Crystal, Space group, System, Theory, Remark, Net magnetic moment [μB per atom], experiment
Fe1 La2 Li1 O6, R-3, ε_biax = -3% in the (11-20) plane, r2SCAN, not the ground state, 0.30, -
CrSeBr, C2/m, on the lattice of CrTeBr, TPSSh, -, 1.00, -
Cl3 Np1, P6_3/m, "uniaxial strain ∥ [0001]: +1.5%, transverse dimensions constant", MS0, -, 1.00, -
B2 Fe5 Si1, I4/mcm, "uniaxial strain ∥ [100]: +2.4%, transverse dimensions constant", r2SCAN, -, 1.43, "unstrained B2 Fe5 Si1 (tetragonal Cr5B3-type, I4/mcm): saturation moment per atom 1.169 μB (powder, 10 K, M(H) magnetisation)"